SCAN gives CaI2 in P-3m1 an a-axis length of 4.504 Å and a c-axis lattice parameter of 7.168 Å. Measurements on it find a = 4.48 Å (CdI2 type).
r²SCAN0 gives rock-salt calcium telluride in Fm3̄m, cubic an a-axis length of 6.381 Å. As measured, it has a = 6.34 Å (rock-salt, 298 K).
r2SCAN gives natrotantite (Na₂O₁₁Ta₄) a calculated smallest valence-to-conduction band separation at the same k-point of 4.12 eV. Measurements on Na2O11Ta4 (R-3c) find a smallest direct gap of 4.5 eV (powder, UV-vis diffuse reflectance).
HSE06+D3 predicts that tetragonal Ba₃ClInS₄ in I4/mcm, tetragonal has a calculated VBM–CBM gap of 3.8 eV.